- α-Sr₃(PO₄)₂ [R3̄m]: BEEF-vdW lattice parameter a 5.475 Å, cell parameter along the c axis 20.093 Å [experiment: a = 5.39, c = 19.785 Å (diffraction)]
- Ta [Im-3m]: BEEF-vdW bulk modulus K 197 GPa [experiment: bulk modulus 196.3 GPa]
- tephroite (Mn₂SiO₄): r²SCAN+D4 calculated E_g 2.2 eV
- EuOs₄Sb₁₂ [Im3̄]: r²SCAN+D4 lattice parameter a 9.340 Å [experiment: a = 9.319 Å (filled skutterudite)]
- Li₂O [Fm3̄m]: r²SCAN ΔH_f -2.0 eV atom⁻¹ [experiment: formation enthalpy -596 kJ/mol, or -2.06 eV/atom (298 K)]
- BaZnOS [Cmcm], at the r2SCAN geometry: an optimally tuned hybrid with spin-orbit coupling calculated E_g 4.1 eV [experiment: band gap 3.9 eV (powder, diffuse reflectance)]
- rutile (TiO₂): revPBE+D3 calculated E_g 1.9 eV [experiment: band gap 2.9 eV (rutile, indirect)]
- full-Heusler Ni₂ZrSn: r²SCAN+D3 V/N 15 A^3/atom [experiment: volume 15.38 Å³/atom (diffraction)]
- B1 CsH: r²SCAN+rVV10, at 300 K with vibrations V/N 33 A^3/atom [experiment: volume 32.40 Å³/atom (diffraction)]
- Heusler Ni₂VGa: OFR2 ΔH_f -0.3 eV atom⁻¹
- CsGdCdSe₃ [Cmcm]: r²SCAN ΔH_f -1.6 eV atom⁻¹
- perovskite KMgF₃: r²SCAN0 bulk modulus K 82 GPa [experiment: bulk modulus 75.11 GPa (cubic perovskite, 293 K, adiabatic, from single-crystal elastic constants, ultrasonic pulse)]
- rock-salt LiBr: BLYP ΔH_f -1.6 eV atom⁻¹ [experiment: formation enthalpy -350 kJ/mol, or -1.81 eV/atom (cubic)]
- marcasite-type RuP₂ [Pnnm]: RPBE ΔH_f -0.6 eV atom⁻¹
- monoclinic GaTe [C2/m], on the r2SCAN+rVV10 structure: CAM-B3LYP calculated E_g 4.0 eV [experiment: band gap 1.8 eV (monoclinic, direct)]
- antifluorite Na₂S [Fm3̄m]: r²SCAN+D3 calculated E_g 3.2 eV
- Bi₂ZnB₂O₇ [Pba2]: vdW-DF3-opt2 V/N 12 A^3/atom [experiment: volume 12.13 Å³/atom (293 K, diffraction)]
- pyrochlore AgSbO₃: PBE+D3 lattice parameter a 10.353 Å [experiment: a = 10.32 Å (pyrochlore type, X-ray powder diffraction)]
- minium (Pb₃O₄): r²SCANh ΔH_f -1.1 eV atom⁻¹ [experiment: formation enthalpy -1.088 eV/atom (tetragonal, 298 K)]
- Rb₂Zn₃(SeO₃)₄ [P2₁/c]: BLYP ΔH_f -1.2 eV atom⁻¹
- zinc-blende GaSb [F-43m], on the r2SCAN+rVV10 structure: G₀W₀@r²SCAN calculated smallest valence-to-conduction band separation at the same k-point 0.92 eV [experiment: band gap 0.73 eV (298 K)]
- Co₃Sn₂S₂ [R3̄m]: r²SCAN+rVV10 atomisation energy per atom 4.33 eV atom⁻¹
- gamma-Sn₃N₄: optB86b-vdW ΔH_f 0.1 eV atom⁻¹
- mullite-type BiMn₂O₅: optB88-vdW lattice parameter a 7.518 Å, lattice constant b 8.614 Å, cell parameter along the c axis 5.751 Å [experiment: a = 7.53, b = 8.528, c = 5.754 Å (orthorhombic Pbam, phase P1 (magnetic ground state), 10 K, synchrotron powder XRD, on the paper's own axes)]